Calculated properties

Calculations on Mn3P (space group #63) (-0.8% uniaxial strain along [010]) with MACE-MPA-0 (machine-learned potential) yield a cell volume per atom of 11.5 Å³/atom. Experimentally, unstrained Mn3P (I-4) has a volume of 12.13 Å³/atom (diffraction).

Calculations on La3VSb5 (space group #193) with DFT-r2SCAN (remark: doubtful) yield a density of states within about 0.4 eV of the Fermi energy of 0.471 states/eV per atom.

Calculations on CsIBr6 (space group P-1) with WC (remark: doubtful: it includes the strain energy of another functional's geometry) yield a formation energy of -0.71 eV atom⁻¹.

Calculations on In5Ga2N7 (space group #160) with MACE-MPA-0 (machine-learned potential) yield a cell volume per atom of 14.9 Å³/atom.

With DFT-r2SCAN, we obtain for La4Ti3O12 (space group #148) (-1% biaxial strain in the (11-20) plane) an electron effective mass m* of 1.60 m_e.

With PET-OMAD-S (machine-learned potential), we obtain for β-SiC (+1% biaxial strain in the (111) plane) a cell volume per atom of 10.5 Å³/atom. Experimentally, unstrained SiC (F-43m) has a volume of 10.35 Å³/atom (diffraction).

With DFT-PBEsol, we obtain for Nb5W4Co (space group #123) (remark: not the ground state; doubtful) a density of states within about 0.2 eV of the Fermi energy of 0.790 states/eV per atom, a Hill shear modulus of 75.84 GPa, a modulus of elasticity (Hill average) of 206.0 GPa, a second-order elastic constant C11 of 389.8 GPa, a second-order elastic constant C12 of 175.9 GPa and a second-order elastic constant C13 of 167.6 GPa.

With DFT-HSE06, we obtain for Sn5CdTe6 (space group C2/m) (+3% uniaxial strain along [010]) a calculated energy gap of 0.00 eV.

Calculations on Tl2ZnS2 (space group #72) with DFT-PBEsol yield an electron effective mass m* of 0.32 m_e.

With DFT-HSE06, we obtain for BaSrY2O5 (space group #2) (P-1 order with 100% unlike pairs) a cell volume per atom of 16.6 Å³/atom.

With vdW-DF3-opt1, we obtain for CaZnSeTe (space group #160) a cell volume per atom of 30.8 Å³/atom.

Calculations on Cd2N (space group #60) with DFT-r2SCAN yield a cell volume per atom of 16.9 Å³/atom.

With DFT-HSE06, we obtain for wurtz-stannite MgCu2SiS4 (+0.75% biaxial strain in the (100) plane) a longest center-to-vertex distance in the Mg coordination polyhedron of 2.476 Å and a (100) out-of-plane strain of -0.676 %.

With DFT-PBEsol, we obtain for La4PtZn2Pd (space group #25) a cell volume per atom of 25.3 Å³/atom.

With r²SCAN-L, we obtain for RuCoPbO6 (space group P312) (remark: doubtful: it includes the strain energy of another functional's geometry) a formation energy of -1.16 eV atom⁻¹.

Calculations on HfRuRhIn (space group #215) (+3% biaxial strain in the (111) plane) with DFT-HSE06 yield a calculated energy gap of 0.00 eV.